Simulation summary

At the PW91 level, GeZrN<sub>2</sub> [P-6m2] shows a min. optical phonon freq. at Γ (imag. as negative) of -263.0 cm-1.
At the PET-OMAD-S (machine-learned potential) level, hexagonal lanthanum oxide (sheared by +6.75% between the [1-100] and [11-20] axes) shows a min. optical phonon freq. at Γ (imag. as negative) of 82.34 cm-1.
At the PET-OMat-S (machine-learned potential) level, SrCaHfRuO<sub>6</sub> [F-43m] shows a min. optical phonon freq. at Γ (imag. as negative) of -167.6 cm-1.
According to DFT-PBE, GaAlN<sub>2</sub> [P3m1] (with the lattice vectors of InAlN<sub>2</sub>) has a min. optical phonon freq. at Γ (imag. as negative) of 178.4 cm-1, an orientationally averaged electronic relative permittivity ε<sub>r</sub>,∞ of 6.113 and an isotropically averaged refractive index n(λ → ∞) of 2.472. When Al0.5Ga0.5N (alloy, P63mc) is measured, the electronic permittivity is 4.4 (film, in the basal plane, infrared ellipsometry).
According to DFT-PBE, cubic perovskite SrNbO3 [Pm-3m] (-1% uniaxial strain along [110]) has a min. optical phonon freq. at Γ (imag. as negative) of 79.84 cm-1.
According to PET-OMat-S (machine-learned potential), AlBNP [P3m1] (+2% biaxial strain in the (0001) plane, other dimensions held) has a min. optical phonon freq. at Γ (imag. as negative) of 172.1 cm-1.
According to DFT-PBEsol, α-lithium nitride ((0001) plane strained biaxially by -0.5%) has a min. optical phonon freq. at Γ (imag. as negative) of -104.9 cm-1.
According to DFT (LDA), K<sub>3</sub>Cl<sub>2</sub>I [P-6m2] (pressure: 2 GPa) has a min. optical phonon freq. at Γ (imag. as negative) of 66.57 cm-1 and an orientationally averaged electronic relative permittivity ε<sub>r</sub>,∞ of 2.898.
According to DFT-PBE, calcium nitride hydride [P-3m1] has a min. optical phonon freq. at Γ (imag. as negative) of 172.7 cm-1.
According to CHGNet 0.3.0 (machine-learned potential), Cd<sub>2</sub>TeSe [P-4m2] has a min. optical phonon freq. at Γ (imag. as negative) of 27.98 cm-1.
According to PET-MAD-S 1.6 (machine-learned potential), lead zirconate [P4mm] (-2.25% equibiaxial strain in (001), other strain components zero) has a min. optical phonon freq. at Γ (imag. as negative) of -47.66 cm-1.
According to DFT-PBEsol, Cs2SnF6 [Fm-3m] (remark: doubtful) has a min. optical phonon freq. at Γ (imag. as negative) of 29.84 cm-1.